DFT results

Calculations on the (11-20) face of wurtzite InSb (space group P6_3mc, hexagonal) (9.2 Å thick layer) with revTPSS (remark: doubtful: it includes the strain energy of another functional's geometry) yield a γ_surf of 0.32 J/m^2.
Calculations on ZrSe2 (space group P21/c) with GGA-PBEsol yield a calculated HOMO-LUMO energy gap ΔE_HL of 0.158 eV.
With GGA-PBE, we obtain for a neutral vacant hafnium site (4-fold site) in Hf2SnSiO8 (space group I-4m2, tetragonal) (24-atom simulation cell, with respect to the elemental phases) an E_f of 16.83 eV.
With PBE+D3(BJ), we obtain for a free-standing 2D crystal of ordered In0.5Ga0.5Te (space group Pm, monoclinic) (1 ML) an ionization potential (IP) of 5.40 eV.
Calculations on the tin oxide SnO2 (space group P3_221, trigonal) with HSE06@PBE yield a calculated VBM–CBM gap of 3.29 eV. Measurements on SnO2 (rutile, P42/mnm) find a band gap of 3.62 eV (298 K).
With r2SCAN meta-GGA, we obtain for a neutral H interstitial in Ge (space group P43212) (24-atom cell, from the pure elements) (remark: doubtful: it includes the strain energy of another functional's geometry) an E_f of 1.01 eV.
With r2SCAN meta-GGA, we obtain for a neutral vacant chlorine site in Ca2AsCl (space group P3m1, trigonal) (36-atom simulation cell) a total spin magnetic moment of the cell of 1 Bohr magnetons and a largest local magnetic moment (spin contribution) of 0.028 Bohr magnetons.
Calculations on substitutional platinum on the palladium site in thorium palladium silicide ThPd2Si2 (space group I4/mmm, tetragonal) (1/10 substitution) with DFT-LDA yield a near-Fermi-level density of states (DOS, window half-width ≈ 0.4 eV) of 0.488 states/eV per atom.
With PBEsol+D3(BJ), we obtain for a neutral vacant zinc site (site 3 of 3) in ordered Mg0.25Zn0.75O (space group Pm, monoclinic) (32-atom simulation cell) a total spin magnetic moment of the cell of 2 Bohr magnetons and a largest local magnetic moment (spin contribution) of 0.297 Bohr magnetons.
With PBE+D4, we obtain for a free-standing 2D crystal of β-InSe (thickness of 2 layers) an ionization potential (IP) of 5.77 eV.
With WC, we obtain for the (11-20) face of TaAl intermetallic (space group P-6m2, hexagonal) (7.3 Å thick layer) (remark: doubtful: it includes the strain energy of another functional's geometry) a γ_surf of 2.29 J/m^2.
With DFT-LDA, we obtain for PtPdSe2S2 (space group Pc, monoclinic) (remark: doubtful: the gap is so narrow that the bands may be crossed or inverted) a calculated minimum vertical band gap of 0.717 eV.
With PET-MAD-S 1.6 (machine-learned potential), we obtain for substitutional sulfur on the chlorine site in zinc-blende CuCl (space group F-43m, cubic) (1/16 substitution) a substitutional energy of 0.17 eV.
Calculations on a sheet of rhombohedral graphite (C) (space group R-3m) (4 layers) with rev-vdW-DF2 (remark: doubtful) yield an E_vac − E_F of 4.46 eV. Experiment gives C (graphene, P63/mmc) a work function of 4.5 eV (monolayer, UPS).
Calculations on a free-standing 2D crystal of Sn4SSe2Te (space group Pm, monoclinic) (1 ML) with rev-vdW-DF2 (remark: doubtful) yield an energy of cleavage of 0.50 J/m^2.
With r2SCAN meta-GGA, we obtain for the (11-20) face of lithium molybdenum carbide LiMoC2 (space group R-3m, rhombohedral) (7.7 Å thick layer) an E_vac − E_F of 4.80 eV.